Calculated properties

formula  space group  system  functional  result  experimental value
MgZnSeS  P1  +2.4% biaxial strain in (001), no Poisson relaxation  DFT-r2SCAN  lowest optical-branch frequency at the BZ center (negative for an imaginary mode) 65.39 cm^-1; average ε_∞ 5.165; mean long-wavelength refractive index 2.272  -
6H-SiC  P6_3mc  -  r²SCAN+D3(BJ)  lowest optical-branch frequency at the BZ center (negative for an imaginary mode) 147.2 cm^-1; average ε_∞ 6.584; mean long-wavelength refractive index 2.566; optical anisotropy Δn (n_e − n_o) 0.039  electronic permittivity 6.52 (6H), refractive index 2.7 (6H), size of the birefringence 0.043 (6-layer polytype, at 589 nm, Thibault's sodium-light value)